Calculated properties

- Heusler Co2GaHf: AM05 magnetic moment 0.23 μ_B/atom [observed: saturation moment per atom = 0.15 μB]
- FeMn2Ti3 (P4/mmm, #123): LDA (VWN) magnetic moment 0.00 μ_B/atom
- Co3Ni2Pt3 (Fmmm, #69): PBEsol+SOC magnetic moment 1.00 μ_B/atom
- Ga2LaMn2 (I4/mmm, #139): LDA (remark: not the ground state) magnetic moment 0.86 μ_B/atom